DFT results

Sb4SSeTe4 in Pm
functional: rVV10
remark: without LO-TO splitting
maximum zone-center phonon frequency (no LO-TO splitting): 203 cm-1

In2Al2NP3 in Amm2, -4.5% biaxial strain in the (001) plane
functional: PBEsol
remark: without LO-TO splitting
maximum zone-center phonon frequency (no LO-TO splitting): 603 cm-1

HfNiBi in F-43m
functional: PBEsol
remark: without LO-TO splitting
maximum zone-center phonon frequency (no LO-TO splitting): 187 cm-1

BNbO4 in F-43m
functional: r²SCAN
remark: without LO-TO splitting
maximum zone-center phonon frequency (no LO-TO splitting): 1135 cm-1

Hg2Br3I in Cm, at 1 GPa
functional: BEEF-vdW
remark: without LO-TO splitting
maximum zone-center phonon frequency (no LO-TO splitting): 223 cm-1

MgTiZnGa in Pmmm
functional: HISS
remark: without LO-TO splitting
maximum zone-center phonon frequency (no LO-TO splitting): 336 cm-1

Ba2IrCu in R3m, +1.5% biaxial strain in the (0001) plane
functional: PET-OMAD-S (machine-learned potential)
remark: without LO-TO splitting
maximum zone-center phonon frequency (no LO-TO splitting): 175 cm-1

ordered Zn0.5Hg0.5S in Pmn21, +1.5% (001) biaxial strain
functional: Stillinger-Weber (force field)
remark: without LO-TO splitting
maximum zone-center phonon frequency (no LO-TO splitting): 531 cm-1

fluorite-type PtIn2, +2.4% (111) biaxial strain
functional: LDA
remark: without LO-TO splitting
maximum zone-center phonon frequency (no LO-TO splitting): 150 cm-1

NaLi2As in Fm-3m, fixed NaLi2Sb cell
functional: PBEsol
remark: doubtful; without LO-TO splitting
maximum zone-center phonon frequency (no LO-TO splitting): 268 cm-1

Ag3Pd in Pm-3m
functional: EAM (force field)
remark: without LO-TO splitting
maximum zone-center phonon frequency (no LO-TO splitting): 186 cm-1

MnSi4 in Im-3m, fixed MnGe4 cell
functional: HSE06
remark: doubtful; without LO-TO splitting
maximum zone-center phonon frequency (no LO-TO splitting): 338 cm-1

Ac4N2O3 in C2/m
functional: r²SCAN
remark: without LO-TO splitting
maximum zone-center phonon frequency (no LO-TO splitting): 542 cm-1

monoclinic fergusonite lutetium niobate
functional: r²SCAN
remark: without LO-TO splitting
maximum zone-center phonon frequency (no LO-TO splitting): 812 cm-1

PdCu2Al in F-43m
functional: HSE06
remark: without LO-TO splitting
maximum zone-center phonon frequency (no LO-TO splitting): 269 cm-1

ordered Ta0.5Nb0.5Mo in Pm
functional: PBEsol
remark: without LO-TO splitting
maximum zone-center phonon frequency (no LO-TO splitting): 243 cm-1

cobalt monoboride (CoB) in Pnma, (001) in-plane biaxial strain of +1.6%, no out-of-plane cell relaxation
functional: PBEsol
remark: without LO-TO splitting
maximum zone-center phonon frequency (no LO-TO splitting): 677 cm-1

MgLu2TiO6 in R-3
functional: PBEsol
remark: without LO-TO splitting
maximum zone-center phonon frequency (no LO-TO splitting): 708 cm-1

ilmenite-type MnNiO3 in R-3, -3% biaxial strain in the (0001) plane, other dimensions held
functional: PBEsol
remark: without LO-TO splitting
maximum zone-center phonon frequency (no LO-TO splitting): 698 cm-1

GeBiTe2Se in C2, +1% biaxial strain in the (001) plane
functional: BEEF-vdW
remark: without LO-TO splitting
maximum zone-center phonon frequency (no LO-TO splitting): 282 cm-1

rock-salt indium phosphide
functional: PET-OMat-S (machine-learned potential)
remark: without LO-TO splitting
maximum zone-center phonon frequency (no LO-TO splitting): 132 cm-1
experiment: InP (zinc blende (B3), F-43m): highest zone-centre phonon = 306.9 cm⁻¹ (confocal micro-Raman)

magnesium orthosilicate (Mg2SiO4) in I-42d
functional: r²SCAN
remark: without LO-TO splitting
maximum zone-center phonon frequency (no LO-TO splitting): 948 cm-1
experiment: Mg2SiO4 (spinel, Fd-3m): highest zone-centre phonon = 837 cm⁻¹ (powder, micro-Raman)

KLaTe2 in R3m
functional: PET-MAD-S 1.6 (machine-learned potential)
remark: without LO-TO splitting
maximum zone-center phonon frequency (no LO-TO splitting): 138 cm-1

GaAl2N3 in P63mc, -1% (0001) biaxial strain
functional: PBEsol
remark: without LO-TO splitting
maximum zone-center phonon frequency (no LO-TO splitting): 848 cm-1